First-principles data

In experiments on CaPd2As2 (I4/mmm), the band gap is 0 eV (a metal, no gap). With r²SCAN+rVV10, we obtain for the calcium palladium arsenide CaPd2As2 (I4/mmm) a calculated electronic band gap of 0.00 eV. With HSE06, we obtain for calcium metaborate (C2/c) a calculated smallest direct band-gap energy Eg,dir of 7.32 eV. When CoF2 (P42/mnm) is measured, the ordered moment is 2.57 μB (for Co, at a low temperature). Calculations on cobalt fluoride (P-3m1) with r²SCAN+U (remark: the magnetic order is undecided) yield a largest atom-resolved magnetic moment of 2.65 Bohr magnetons, a saturation magnetic polarisation Js of 0.92 T and an energy of the lowest non-ferromagnetic order relative to the ferromagnetic state of -0.1 meV per magnetic atom. Calculations on the manganese tin oxide MnSnO2 (Cc) with r²SCAN+U yield a net magnetization of 0.00 μB/atom. Calculations on the barium europium niobium oxide Ba2EuNbO6 (I4/m) with GGA-PBEsol yield an energy to promote an f electron to empty band states (Hubbard-I limit) of 6.9 eV. With r²SCAN, we obtain for Ce3Cr2N6 (I4/mmm) a volumetric mass density of 7.36 g cm⁻³, an energy relative to competing phases of -21 meV/atom, a crystal binding energy relative to isolated atoms of 5.67 eV/atom and a density of states at the Fermi energy of 0.57 per eV per atom. With r²SCAN, we obtain for the sodium thallium molybdenum fluoride NaTl2MoF6 (Fm-3m) (bands: r2scan) a W (frontier d-orbital bandwidth) of 0.14 eV, a t_max (frontier d bands) of 0.013 eV and a variation in orbital energy among the frontier d orbitals of 0.00 eV. With r²SCAN, we obtain for Cs2NiP2 (Cmcm) a volumetric mass density of 4.26 g cm⁻³, an energy relative to competing phases of -44 meV/atom and a crystal binding energy relative to isolated atoms of 3.15 eV/atom. With r²SCAN+rVV10, we obtain for the manganese tin oxide MnSnO4 (P2_1/c) a calculated electronic band gap of 1.53 eV. In the lab, TaON (P21/c) shows a band gap of 2.37 eV (powder, optical). Calculations on cotunnite-type tantalum oxynitride with HSE06 yield a calculated electronic band gap of 1.00 eV. Calculations on BrSe2 (Cm) with r²SCAN+D4 yield a heat of formation of 0.01 eV/atom. With r²SCAN, we obtain for intermetallic YCoNi (Imma) a net magnetization of 0.00 μB/atom. Calculations on the calcium neptunium fluoride CaNpF6 (Pmn2_1) with the learned potential PET-OMATPES, at its own relaxed structure and not DFT's yield a MLIP-relaxed volume of 12.73 A^3/atom, a ΔEf (MLIP-only relaxation) of -4.144 eV/atom and an energy above the convex hull after relaxation with a machine-learned potential alone of -110 meV/atom. With r²SCAN, we obtain for SrLa3InAl7 (R3m) a net magnetization of 0.00 μB/atom. Calculations on CuP2ScSe6 (P-31c) with HSE06 yield a calculated smallest direct band-gap energy Eg,dir of 1.87 eV. Calculations on sodium trisulfide (Cmc2_1) with r²SCAN+rVV10 yield a cell volume per atom of 20.8 A^3/atom. With r²SCAN+U disordered spins, we obtain for chromium orthovanadate (I4_1md) (transition: Curie) a mean-field estimate of the Curie point from a disordered-spin calculation of 110 K. Calculations on the lithium chromium vanadium fluoride LiCrVF6 (R3) with GGA-PBE yield a largest atom-resolved magnetic moment of 2.70 Bohr magnetons, a saturation magnetic polarisation Js of 0.65 T and an energy of the lowest non-ferromagnetic order relative to the ferromagnetic state of 17.2 meV per magnetic atom. With r²SCAN+U, we obtain for the nickel manganese chloride NiMn2Cl6 (P-1) a net magnetization of 1.11 μB/atom. Calculations on zinc hexafluorozirconate (P-31c) with GGA-PBE yield a net magnetization of 0.00 μB/atom. Calculations on GdFe2Ge2 (I4/mmm) with r²SCAN yield a cell volume per atom of 16.9 A^3/atom. When K2AlF5 (K2AlF5-3, orthorhombic Pbcn) is measured, the density is 2.97 g/cm³ (single crystal, 293 K, X-ray density, single-crystal X-ray diffraction). With r²SCAN+rVV10, we obtain for potassium pentafluoroaluminate (P4/mmm) a volumetric mass density of 2.65 g cm⁻³ and a crystal binding energy relative to isolated atoms of 4.81 eV/atom. Calculations on barium borate (P2_12_12_1) (start: r²SCAN) with G0W0 from r²SCAN yield a lowest direct Eg^QP (G0W0 from r2SCAN) of 8.23 eV and an Eg,dir − Eg (G0W0 on r2SCAN) of 0.12 eV. Calculations on Sr3SnTeS7 (P63) with r²SCANh yield a cell volume per atom of 27.5 A^3/atom.